Crystal	Symmetry	System	Functional	Result	measured
LuAu3As2 (lutetium gold arsenide)	C2/m	-	DFT-PBEsol	lattice constant a 15.62 Å; unit-cell edge length b 4.250 Å; c-axis length 7.450 Å; ρ_calc 12.90 g/cm³; mean nearest-neighbor separation 2.595 Å; conventional unit cell angle β 107.7 °	-
Ni-Ag-Cu-Al compound Ni2AgCu2Al5	C2/m	under biaxial strain of -2.4% in the (010) plane	DFT-r2SCAN	lattice constant a 11.81 Å; unit-cell edge length b 4.098 Å; c-axis length 6.650 Å; ρ_calc 5.999 g/cm³; mean nearest-neighbor separation 2.406 Å; min. Ni–1NN distance 2.333 Å	-
double perovskite WCa3O6	-	under biaxial strain of +1.5% in the (100) plane	DFT-HSE06	lattice constant a 5.520 Å; unit-cell edge length b 5.906 Å; c-axis length 9.879 Å; ρ_calc 5.038 g/cm³; mean nearest-neighbor separation 2.046 Å; min. W–1NN distance 1.913 Å	WCa3O6 (P21/c): a = 5.54, b = 5.79 Å (powder XRD, on the paper's own axes)
ZnLuPO	R-3m	-	DFT-HSE06	lattice constant a 3.845 Å; c-axis length 30.00 Å; ρ_calc 7.453 g/cm³; mean nearest-neighbor separation 2.281 Å; min. O–1NN distance 2.207 Å; maximum first-shell O–neighbour separation r_max 2.285 Å	-
La2P (lanthanum phosphide)	I4/mmm	under biaxial strain of -1.5% in the (001) plane	DFT-r2SCAN	lattice constant a 4.326 Å; c-axis length 17.21 Å; ρ_calc 6.369 g/cm³; mean nearest-neighbor separation 3.106 Å; min. La–1NN distance 3.059 Å; maximum first-shell La–neighbour separation r_max 3.197 Å	-
TaVO5	Pmc21	-	DFT-PBEsol	lattice constant a 3.395 Å; unit-cell edge length b 11.67 Å; c-axis length 5.452 Å; ρ_calc 4.793 g/cm³; mean nearest-neighbor separation 1.771 Å; min. Ta–1NN distance 1.831 Å	-
ordered GeSe0.25Te0.75	Pm	-0.8% strain applied along the [100] axis	r²SCAN+rVV10	lattice constant a 4.281 Å; unit-cell edge length b 4.121 Å; c-axis length 11.93 Å; ρ_calc 5.948 g/cm³; mean nearest-neighbor separation 2.737 Å; min. Te–1NN distance 2.796 Å	-
MoSi2C3	Cmc21	-	DFT-r2SCAN	lattice constant a 3.098 Å; unit-cell edge length b 17.30 Å; c-axis length 5.006 Å; ρ_calc 4.657 g/cm³; mean nearest-neighbor separation 1.905 Å	-
Ni4PdCoPt2Si4	Amm2	-	DFT-r2SCAN	lattice constant a 3.488 Å; unit-cell edge length b 6.991 Å; c-axis length 12.02 Å; ρ_calc 10.23 g/cm³; mean nearest-neighbor separation 2.291 Å; min. Pt–1NN distance 2.337 Å	-
antiperovskite Co4N	-	16 GPa	DFT-r2SCAN	lattice constant a 3.635 Å; ρ_calc 8.636 g/cm³; mean nearest-neighbor separation 1.968 Å; min. N–1NN distance 1.817 Å; maximum first-shell N–neighbour separation r_max 1.817 Å; dilatation ΔV/V -5.846 %	Co4N (Pm-3m) at ambient pressure: a = 3.738 Å
W-Co-Al compound W3Co2Al3	P-62m	-	DFT-r2SCAN	lattice constant a 6.958 Å; c-axis length 2.719 Å; ρ_calc 10.93 g/cm³; mean nearest-neighbor separation 2.594 Å; min. Co–1NN distance 2.552 Å; maximum first-shell Co–neighbour separation r_max 2.719 Å	-
Zr3TiCo4Ge4 (zirconium titanium cobalt germanide)	Pm	+2.4% strain applied along the [100] axis	DFT-r2SCAN	lattice constant a 6.626 Å; unit-cell edge length b 3.870 Å; c-axis length 7.065 Å; ρ_calc 7.770 g/cm³; mean nearest-neighbor separation 2.475 Å; min. Zr–1NN distance 2.677 Å	-
Sn3TiS7Te	P3m1	-1.2% strain applied along the [11-20] axis	r²SCAN+rVV10	lattice constant a 3.653 Å; c-axis length 24.21 Å; ρ_calc 4.524 g/cm³; mean nearest-neighbor separation 2.565 Å; min. Te–1NN distance 2.892 Å; maximum first-shell Te–neighbour separation r_max 2.899 Å	-
Al2Ga2NAs3	P-4m2	-	DFT-r2SCAN	lattice constant a 3.817 Å; c-axis length 10.70 Å; ρ_calc 4.603 g/cm³; mean nearest-neighbor separation 2.302 Å; min. As–1NN distance 2.407 Å; maximum first-shell As–neighbour separation r_max 2.418 Å	-
LuTaO4 (lutetium tantalum oxide)	I41/a	20 GPa	DFT-r2SCAN	lattice constant a 5.002 Å; c-axis length 10.29 Å; ρ_calc 10.83 g/cm³; mean nearest-neighbor separation 1.937 Å; average of the 8 shortest interatomic distances from the Lu site 2.234 Å	LuTaO4 (phase not stated) at ambient pressure: density 9.75 g/cm³
FeSr2AsO6	I4/m	FM spin arrangement	DFT-PBEsol	lattice constant a 5.435 Å; c-axis length 7.730 Å; ρ_calc 5.846 g/cm³; mean nearest-neighbor separation 2.024 Å	-
ordered GaBr1.5I1.5	P-6	3 GPa	r²SCAN+D3(BJ)	lattice constant a 6.778 Å; c-axis length 6.336 Å; ρ_calc 5.005 g/cm³; mean nearest-neighbor separation 2.357 Å; average of the 3 shortest interatomic distances from the Ga site 2.357 Å	-
Hf2TiO5	Cmc21	at 2 GPa	DFT-r2SCAN	lattice constant a 3.959 Å; unit-cell edge length b 10.46 Å; c-axis length 10.42 Å; ρ_calc 7.463 g/cm³; mean nearest-neighbor separation 2.043 Å; min. Hf–1NN distance 1.997 Å	-
AuRbI4O12	C2	-	DFT-HSE06	lattice constant a 13.76 Å; unit-cell edge length b 5.732 Å; c-axis length 8.349 Å; ρ_calc 5.210 g/cm³; mean nearest-neighbor separation 1.873 Å; conventional unit cell angle β 108.1 °	a = 13.538, b = 5.474, c = 8.394 Å (single crystal, 293 K, single-crystal X-ray diffraction, on the paper's own axes)
Co-Pt compound Co2Pt	P-3m1	under biaxial strain of +2% in the (0001) plane	DFT-PBEsol	lattice constant a 2.667 Å; c-axis length 6.140 Å; ρ_calc 13.74 g/cm³; mean nearest-neighbor separation 2.480 Å; min. Co–1NN distance 2.398 Å; maximum first-shell Co–neighbour separation r_max 2.667 Å	-
In5GaP6 (indium gallium phosphide)	C2/m	-	DFT-PBEsol	lattice constant a 19.81 Å; unit-cell edge length b 3.806 Å; c-axis length 6.735 Å; ρ_calc 5.766 g/cm³; mean nearest-neighbor separation 2.599 Å; conventional unit cell angle β 109.8 °	-
Fe-Pd-Co compound FePd2Co5	I4/mmm	1.5 GPa	DFT-PBEsol	lattice constant a 3.636 Å; ρ_calc 10.10 g/cm³; mean nearest-neighbor separation 2.470 Å; average of the 12 shortest interatomic distances from the Co site 2.529 Å	-
Cr-Sn compound CrSn2	Fddd	-	DFT-r2SCAN	lattice constant a 5.387 Å; unit-cell edge length b 9.241 Å; c-axis length 18.29 Å; ρ_calc 8.447 g/cm³; mean nearest-neighbor separation 2.734 Å	a = 5.417, b = 9.44, c = 18.396 Å (diffraction, on the paper's own axes)
PdPbI6 (palladium lead iodide)	R-3m	under biaxial strain of +0.75% in the (0001) plane	DFT-r2SCAN	lattice constant a 12.45 Å; c-axis length 7.727 Å; ρ_calc 5.167 g/cm³; mean nearest-neighbor separation 2.800 Å; min. I–1NN distance 2.738 Å; maximum first-shell I–neighbour separation r_max 2.738 Å	-
C10H8Br2Cl2N2Pt	P-1	1 GPa	r²SCAN+D3(BJ)	lattice constant a 3.789 Å; unit-cell edge length b 8.217 Å; c-axis length 10.02 Å; ρ_calc 3.200 g/cm³; mean nearest-neighbor separation 1.326 Å; min. C–1NN distance 1.080 Å	-
BeCo2Si (beryllium cobalt silicide)	P4/mmm	-	DFT-r2SCAN	lattice constant a 2.677 Å; c-axis length 5.222 Å; ρ_calc 6.879 g/cm³; mean nearest-neighbor separation 2.293 Å	-
Sn2NbSe2S4	C2/m	-	r²SCAN+D3(BJ)	lattice constant a 13.61 Å; unit-cell edge length b 3.597 Å; c-axis length 8.849 Å; ρ_calc 4.858 g/cm³; mean nearest-neighbor separation 2.541 Å; conventional unit cell angle β 103.4 °	-
Co4In3Ge (cobalt indium germanide)	P4/mmm	10 GPa	DFT-PBEsol	lattice constant a 2.881 Å; c-axis length 12.63 Å; ρ_calc 10.35 g/cm³; mean nearest-neighbor separation 2.535 Å; average distance from the In site to its first coordination shell 2.749 Å	-
ordered Sn0.6Ge0.1Si0.3	R3m	-	DFT-r2SCAN	lattice constant a 4.339 Å; c-axis length 53.55 Å; ρ_calc 4.960 g/cm³; mean nearest-neighbor separation 2.609 Å; min. Si–1NN distance 2.408 Å; maximum first-shell Si–neighbour separation r_max 2.641 Å	-
LiCdI3 (lithium cadmium iodide)	C2/m	-	HSE06+D3	lattice constant a 14.66 Å; unit-cell edge length b 4.330 Å; c-axis length 11.99 Å; ρ_calc 4.374 g/cm³; mean nearest-neighbor separation 2.807 Å; conventional unit cell angle β 93.95 °	-
BaSrTi2O6 (barium strontium titanium oxide)	P4/mmm	under biaxial strain of -0.8% in the (001) plane	DFT-r2SCAN	lattice constant a 3.925 Å; c-axis length 7.953 Å; ρ_calc 5.649 g/cm³; mean nearest-neighbor separation 2.125 Å; min. Ba–1NN distance 2.775 Å; maximum first-shell Ba–neighbour separation r_max 2.839 Å	-
Ca2ScBiO6	Fm-3m	-	DFT-HSE06	lattice constant a 8.151 Å; ρ_calc 5.276 g/cm³; mean nearest-neighbor separation 2.205 Å	-